Calculated properties

cubic strontium zirconium manganese oxide Sr2ZrMnO6 (Fm-3m, No. 225), K-on-Sr substitution, 1/8 substitution by r2SCAN meta-GGA (remark: not the ground state) => total spin magnetic moment of the cell 12.99 Bohr magnetons, maximum local spin moment 2.580 Bohr magnetons
24R-SiC, Pd-on-Si substitution (site 6 of 8), Pd doping level: 12.5% by MS0 (remark: doubtful) => total spin magnetic moment of the cell 0.422 Bohr magnetons, maximum local spin moment 0.137 Bohr magnetons
Cd4HgTeSSe3 (Pm) by Stillinger-Weber (force field) => average volume per atom 28.3 Å^3/atom
tetragonal intermetallic WRh2Cu (I4/mmm, No. 139), (100) surface plane, 7.7-Å-thick slab by HSE06 hybrid DFT => calculated VBM–CBM gap 0.00 eV
intermetallic Nb2Co3Sn, slab cut parallel to the (10-10) plane, ~9 Å thick, indexed on the ordered crystal's axes, outermost Co replaced by Pt by r2SCAN meta-GGA => density of electronic states g(E) within roughly 0.2 eV on either side of the Fermi level 1.157 states/eV per atom
hexagonal cadmium mercury sulfide Cd2HgS3 (P63mc, No. 186), neutral H at an interstitial site, calculated in a cell of 36 atoms by HSE06 hybrid DFT => calculated energy separation between the highest filled and lowest empty states 0.000 eV
SrRuP (P4/nmm), (100) surface, 10.0 Å film by DFT (PBEsol) => calculated VBM–CBM gap 0.00 eV
orthorhombic molybdenum indium oxide MoInO4 (Cmmm, No. 65) by PBEsol+U+SOC => net magnetization 0.17 μB/atom
ZnGaNS (Pmc21) by HSE06 hybrid DFT => average volume per atom 15.2 Å^3/atom
Mg3Ni2In2 (R-3m), neutral Ni-on-Mg antisite (14-fold site), 28-atom cell, from the pure elements by DFT (PBEsol) => energy of formation 0.30 eV
tetragonal intermetallic TiV (P4/nmm, No. 129), (001) surface plane, 19.3-Å-thick slab by HISS => calculated VBM–CBM gap 0.00 eV
tetragonal calcium indium oxide Ca4In2O (I41/amd, No. 141) by r2SCAN meta-GGA => E_form -1.27 eV per atom
monoclinic AgAuP2O4 (Pm, No. 6) by rev-vdW-DF2 => average volume per atom 15.3 Å^3/atom
CaRhSn2, (001) film, about 15 Å thick by rVV10 => WF 4.17 eV
trigonal Y2SSeH2 (P-3m1, No. 164) by DFT (PBEsol) => bulk elastic modulus 94 GPa
rhombohedral TiSiC2 (R3m, No. 160) by HSE06 hybrid DFT => calculated VBM–CBM gap 1.72 eV
tetragonal ordered Hf0.2Ti0.8C (I4/mmm, No. 139), neutral vacant C site (next to 4 Hf and 2 Ti), 50-atom supercell, elemental reference states by PET-OMat-S (machine-learned potential) => energy of formation 0.59 eV
cubic intermetallic MgScNiCu (F-43m, No. 216), (110) surface plane, 8.8-Å-thick slab by r2SCAN meta-GGA => mean nearest-neighbour (NN) spacing 2.592 Å, separation of the film's two opposite outermost atomic planes 7.592 Å, minimum distance between any two atoms 2.563 Å
rhombohedral intermetallic BaIrIn2 (R3m, No. 160) by DFT (PBEsol) => density of electronic states g(E) within roughly 0.4 eV on either side of the Fermi level 0.560 states/eV per atom
Pd8Au (I4/mmm) by HSE06 hybrid DFT => density of electronic states g(E) within roughly 0.4 eV on either side of the Fermi level 1.225 states/eV per atom
YCuSe2 (P21/c) by r2SCAN meta-GGA => a 6.621 Å, b lattice parameter 7.291 Å, unit-cell edge length c 7.055 Å
orthorhombic intermetallic LuPtAl (Pnma, No. 62), (001) surface plane, 11.5-Å-thick slab by r2SCAN meta-GGA => density of electronic states g(E) within roughly 0.2 eV on either side of the Fermi level 0.586 states/eV per atom
monoclinic manganese iridium selenide Mn3Ir2Se8 (C2/m, No. 12) by r2SCAN meta-GGA (remark: not the ground state) => E_form -0.53 eV per atom
alpha-Pt2Si, Nb-on-Si substitution, 1/8 substitution by HSEsol => density of electronic states g(E) within roughly 0.4 eV on either side of the Fermi level 0.226 states/eV per atom
orthorhombic zirconium tin sulfide ZrSnS4 (Pmn21, No. 31) by r2SCAN+rVV10 => a 3.659 Å, b lattice parameter 6.419 Å, unit-cell edge length c 11.88 Å, mass per unit volume 4.024 g cm⁻³, mean nearest-neighbour (NN) spacing 2.557 Å, mean layer spacing 5.940 Å
hexagonal scandium osmium germanide ScOsGe (P-62m, No. 189), (10-10) surface plane, 18.0-Å-thick slab by mBEEF => WF 4.18 eV
Ba2CuF6 (Cmce), neutral F vacancy (3-fold site), 36-atom cell by DFT (PBEsol) => calculated largest spacing between adjacent energy levels near the Fermi level 2.244 eV, calculated energy separation between the highest filled and lowest empty states 0.000 eV
Al2Mo4W (R3m) by r2SCAN meta-GGA => calculated VBM–CBM gap 0.00 eV
rhombohedral intermetallic Y4Pd2Ag (R-3m, No. 166), (10-11) surface plane, 8.4-Å-thick slab by DFT (PBEsol) => WF 2.86 eV
BaAu2GaAl (Cmme) by rMS-RPBEl => density of electronic states g(E) within roughly 0.4 eV on either side of the Fermi level 0.531 states/eV per atom
wurtzite BP, (10-10) surface plane, 11.0-Å-thick slab by r2SCAN meta-GGA => calculated lowest direct bandgap 1.739 eV; vs lab value: BP (F-43m): smallest direct gap = 4.25 eV (film, photo- and electroreflectance)
tetragonal intermetallic Hf2Cu2Ga (P4/mbm, No. 127) by HSE06 hybrid DFT => density of electronic states g(E) within roughly 0.4 eV on either side of the Fermi level 0.437 states/eV per atom